First-principles data

formula & space group & expt. & method & remark & net magnetic moment [μB per atom] \\
\hline
B2 iron monoaluminide & - & - & PBE+D3 & - & 0.34 \\
ilmenite (iron(II) titanate) & - & - & DFT (LDA) & - & 0.80 \\
lacunar spinel GaNb$_{4}$S$_{8}$ & - & - & RPBE & - & 0.00 \\
TaFe2 & P63/mmc & - & optB86b-vdW & - & 0.15 \\
α-cobalt(II) iodide & - & - & RPBE & it relaxed far from the starting structure; in its own antiferromagnetic order & 0.00 \\
Fe$_{2}$MnGa & Fm$\bar{3}$m & - & RPBE & in its own antiferromagnetic order & 0.00 \\
alpha-manganese orthosilicate & - & - & BEEF-vdW & in its own antiferromagnetic order & 0.00 \\
EuOs$_{4}$Sb$_{12}$ & Im$\bar{3}$ & saturation moment per atom 0.3529 μB (1.8 K, magnetisation) & DFT (r2SCAN) & - & 0.34 \\
lithium nickel phosphate (LiNiPO$_{4}$) & Pnma & - & DFT (LDA) & in its own antiferromagnetic order & 0.00 \\
TlAgSe2 & P-31m & - & SCAN & - & 0.00 \\
Ni3S4 & Fd-3m & - & r2SCAN-L & - & 0.00 \\
MnP-type iridium monosilicide & - & - & DFT (LDA) & - & 0.00 \\
D03-ordered triiron aluminide & - & saturation moment per atom 1.3 μB & HSE06+D3 & - & 2.10 \\
Heusler Ru$_{2}$MnSi & - & - & RPBE & in its own antiferromagnetic order & 0.00 \\
Fe$_{7}$C$_{3}$ & Pnma & - & OFR2 & - & 1.26 \\
cobalt orthosilicate (Co$_{2}$SiO$_{4}$) & Pnma & - & DFT-PBE & in its own antiferromagnetic order & 0.00 \\
filled skutterudite PrFe$_{4}$P$_{12}$ & - & - & DFT (r2SCAN) & 4f moments left out & 0.00 \\
MnPd & Pm-3m & - & vdW-DF-cx & in its own antiferromagnetic order & 0.00 \\
CaIrO3 & Cmcm & saturation moment per atom 0.008 μB (polycrystal, 5 K, SQUID magnetometry) & DFT (r2SCAN) & in its own antiferromagnetic order & 0.00 \\
Heusler Ni$_{2}$TiGa & Fm$\bar{3}$m & - & AM05 & - & 0.00 \\
rock-salt manganese(II) oxide & Fm$\bar{3}$m & - & HSEsol & in its own antiferromagnetic order & 0.00 \\
stannite copper cobalt tin sulfide & - & - & B3LYP & in its own antiferromagnetic order & 0.00 \\
full-Heusler Cu$_{2}$MnIn & - & saturation moment per atom 1 μB (moment per Mn) & r2SCAN0 & - & 1.17 \\
Sr$_{2}$(VO)$_{3}$(SeO$_{3}$)$_{5}$ & Pnma & - & revPBE & it relaxed far from the starting structure; in its own antiferromagnetic order & 0.00 \\
GdRh$_{2}$Si$_{2}$ & I4/mmm & - & r2SCAN+D4 & in its own antiferromagnetic order & 0.00 \\
IrO2 & P42/mnm & - & r2SCAN+D4 & - & 0.00 \\
gaspéite (nickel carbonate) & - & - & r2SCAN+D4 & in its own antiferromagnetic order & 0.00 \\
TiAu2 & I4/mmm & - & vdW-DF3-opt2 & in its own antiferromagnetic order & 0.00 \\
CdI2-type vanadium(II) chloride & - & - & DFT (r2SCAN) & in its own antiferromagnetic order & 0.00 \\
Cr23C6 & Fm-3m & - & RPBE & - & 0.00 \\
Fe$_{3}$Al$_{2}$Si$_{4}$ & Cmcm & - & r2SCAN+D3 & - & 0.00 \\
perovskite KCoF3 & Pm-3m & - & PBE0 & in its own antiferromagnetic order & 0.00 \\